1. cesium indium bromide CsInBr$_{3}$ (space group Imm2), -3% biaxial strain in the (001) plane: DFT-HSE06 calculated smallest valence-to-conduction band gap at the same k-point 3.581 eV
2. Cs2PoBrCl5 (space group I4mm): DD-r2SCANH calculated smallest valence-to-conduction band gap at the same k-point 5.444 eV
3. RbNaS (space group P4/nmm), on the lattice of CsNaS: rSCAN calculated smallest valence-to-conduction band gap at the same k-point 2.594 eV
4. marcasite-type OsSb$_{2}$: OFR2 calculated smallest valence-to-conduction band gap at the same k-point 0.836 eV
5. BiSb3Te6 (space group Cm): HSE06+D3(BJ) calculated smallest valence-to-conduction band gap at the same k-point 0.477 eV; vs experimental value: BiSb3Te6 (alloy, R-3m): band gap = 0.17 eV (FTIR absorption edge)
6. Au2Ga2GeO6 (space group C2/m), at 9 GPa: DFT-PBEsol calculated smallest valence-to-conduction band gap at the same k-point 0.364 eV
7. gamma-CsPbI$_{3}$ (space group Pnma), -1.6% uniaxial strain along [100]: AM05 calculated smallest valence-to-conduction band gap at the same k-point 2.525 eV
8. Li$_{3}$VS$_{3}$Se (space group R3m): DSH calculated smallest valence-to-conduction band gap at the same k-point 5.029 eV
9. lanthanum tantalum oxide LaTaO$_{4}$ (space group I4$_{1}$/a): DFT-HSE06 calculated smallest valence-to-conduction band gap at the same k-point 6.529 eV
10. CuGaSSe (space group I2$_{1}$2$_{1}$2$_{1}$), on the lattice of CuInSSe: DFT-HSE06 calculated smallest valence-to-conduction band gap at the same k-point 1.219 eV; vs experimental value: unstrained CuGaSSe (I-42d): optical gap = 1.92 eV (temperature not clearly stated, probably 77 K, absorption)
11. magnesium gallium tin nitride MgGa$_{2}$SnN$_{4}$ (space group I$\bar{4}$2m): DD-r2SCANH+SOC calculated smallest valence-to-conduction band gap at the same k-point 2.822 eV
12. Pb$_{3}$Sn$_{2}$Se$_{2}$Te$_{3}$ (space group Imm2): TPSSh calculated smallest valence-to-conduction band gap at the same k-point 0.458 eV
13. Sr2LaNbO6 (space group Fm-3m): DFT-r2SCAN calculated smallest valence-to-conduction band gap at the same k-point 3.621 eV
14. In$_{2}$As$_{2}$STe$_{5}$ (space group R3m), on the lattice of Bi2As2STe5: rVV10 calculated smallest valence-to-conduction band gap at the same k-point 0.411 eV
15. Ga$_{2}$Al$_{3}$P$_{3}$As$_{2}$ (space group Imm2): DD-r2SCANH calculated smallest valence-to-conduction band gap at the same k-point 2.478 eV
16. double perovskite Cs2AgInF6 (space group Fm-3m): OFR2 calculated smallest valence-to-conduction band gap at the same k-point 2.061 eV